DFT-PBEsol gives ordered Sc0.5In0.5N in I41/amd a formation energy from the elements of -0.9 eV atom⁻¹. HSE06@PBE gives ordered Hg0.5Mg0.5S in P63mc a calculated energy band gap of 1.7 eV. DFT-PBEsol predicts that In2AlGaN4 in Pm (2 + 2 superlattice) has a mean Al–neighbor distance (4 nearest neighbors) of 1.935 angstrom and a mean Ga–neighbor distance (4 nearest neighbors) of 1.979 angstrom. DFT (LDA) predicts that a free-standing 2D crystal of Cr2S2Se (parallel bilayer, S-on-Cr stacking) has a DOS near E_F (about ±0.2 eV) of 0.810 states/eV per atom, a spin polarization near E_F of 18.36 % and a highest spin magnetic moment among all atomic sites of 1.921 μ_B. DFT-HSE06 gives a free-standing 2D crystal of GaSe an EA of 3.4 eV. MACE-MPA-0+D3(BJ) (machine-learned potential) gives KLiTe in P4/nmm a cell volume per atom of 28 Å^3/atom. Experiment gives KLiTe (P4/nmm) a volume of 30.12 Å³/atom (diffraction). MS2 gives L10 PdPt in P4/mmm (superlattice with 1/1 periodicity) (remark: doubtful) a DOS near E_F (about ±0.4 eV) of 1.413 states/eV per atom. PBE+SOC predicts that LaPd2Ge2 in I4/mmm has a DOS near E_F (about ±0.4 eV) of 0.577 states/eV per atom.